DFT results

- KPbAs [P42/mmc]: DFT (r2SCAN) atomic volume 35.6 Å3/atom
- tetragonal ordered Zr0.5Ti0.5S2 [P-4m2]: PET-OMat-S (machine-learned potential) atomic volume 19.7 Å3/atom
- Cd4Hg2SSe5 [P3m1]: PBE+D3 atomic volume 28.6 Å3/atom
- hexagonal vanadium indium carbide V4InC3 [P6_3/mmc]: PET-OMAD-S (machine-learned potential) atomic volume 10.8 Å3/atom
- rhombohedral ordered In0.5Ga0.5As [R3m], (0001)-plane biaxial strain: -3%: PET-OMAD-S+D3(BJ) (machine-learned potential) atomic volume 23.7 Å3/atom
- trigonal lutetium gold aluminum selenide Lu2AuAlSe5 [P3m1]: rev-vdW-DF2 atomic volume 23.7 Å3/atom
- In2Ga2SSe3 [P3m1], at 0.5 GPa: PET-MAD-S 1.6+D3(BJ) (machine-learned potential) atomic volume 25.6 Å3/atom
- rhombohedral lithium niobium selenide LiNbSe3 [R-3c], 1 GPa: DFT (r2SCAN) atomic volume 22.3 Å3/atom
- tetragonal LiLaSb2O7 [I-4m2]: DFT (LDA) atomic volume 13.2 Å3/atom
- orthorhombic barium strontium zirconium oxide BaSrZr2O6 [Pmm2]: MACE-MPA-0 (machine-learned potential) atomic volume 15.1 Å3/atom
- Ga2SSe2 [P3m1], at 3 GPa: r2SCAN+rVV10 atomic volume 19.8 Å3/atom
- tetragonal ordered Zn0.5Hg0.5I2 [P-4m2], uniaxial strain ∥ [100]: -0.8%: r2SCAN+rVV10 atomic volume 37.8 Å3/atom
- cubic Ta (tantalum metal) [Fm-3m]: TPSS atomic volume 18.5 Å3/atom [experiment: Ta (P-421m): volume 18.34 Å³/atom (diffraction)]
- tetragonal NaNb4O5F [P4/mmm]: DFT-PBEsol atomic volume 12.8 Å3/atom
- CaCo2Si3 [P6/mmm]: DFT-PBE atomic volume 14.1 Å3/atom
- rhombohedral hafnium niobium molybdenum carbide Hf2Nb2MoC5 [R-3m]: r2SCAN+rVV10 atomic volume 11.5 Å3/atom
- rhombohedral ordered Ga0.5Al0.5P [R3m]: PBE+D3 atomic volume 20.6 Å3/atom
- cubic Ti (titanium) [Fm-3m]: DFT-PBEsol atomic volume 16.6 Å3/atom [experiment: Ti (P63/mmc): volume 17.66 Å³/atom (diffraction)]
- TiN (titanium mononitride), (001)-plane biaxial strain: +2.25%: optB86b-vdW atomic volume 9.8 Å3/atom [experiment: unstrained TiN (Fm-3m): volume 9.51 Å³/atom (diffraction)]
- tetragonal ordered SnSe0.25Te0.75 [P4/mmm]: DFT-PBE atomic volume 31.5 Å3/atom
- trigonal ordered WS0.5Se1.5 [P3m1], uniaxial strain ∥ [1-100]: -0.75%: GFN1-xTB (tight binding) atomic volume 18.2 Å3/atom
- orthorhombic platinum nickel silicide PtNiSi2 [Pmc2_1], (010)-plane biaxial strain: +2.4%: DFT-PBE atomic volume 14.2 Å3/atom
- monoclinic scandium gallium aluminum oxide Sc2GaAlO6 [Cm], uniaxial strain ∥ [100]: -1.5%: DFT-PBEsol atomic volume 10.9 Å3/atom
- Ag2AuSn [P3m1], +1% biaxial strain in the (0001) plane: MACE-MPA-0 (machine-learned potential) atomic volume 20.5 Å3/atom
- orthorhombic lithium zinc fluoride LiZnF3 [Pnma]: DFT (LDA) atomic volume 9.7 Å3/atom
- Co7Ru [Im-3m]: SevenNet-l3i5 (machine-learned potential) atomic volume 11.1 Å3/atom
- NaIn3 [Pm-3m]: rSCAN atomic volume 25.1 Å3/atom
- tetragonal platinum nickel antimonide Pt3Ni3Sb2 [P-4m2]: DFT-PBEsol atomic volume 14.6 Å3/atom
- orthorhombic ordered Sn0.5Ge0.5Se [Pmc2_1], uniaxial strain ∥ [100]: -4.5%: DFT (LDA) atomic volume 23.2 Å3/atom
- cubic Nb-Ru-Mn compound NbRu2Mn [Fm-3m]: SevenNet-0 (machine-learned potential) atomic volume 15.0 Å3/atom
- Zr5Sn3Se [P63/mcm], -0.8% biaxial strain in the (0001) plane: PET-OMAD-S (machine-learned potential) atomic volume 20.7 Å3/atom
- cubic vanadium nickel tin silicide V4Ni4SnSi3 [P-43m], uniaxial strain ∥ [111]: -1.6%: DFT-PBE atomic volume 14.4 Å3/atom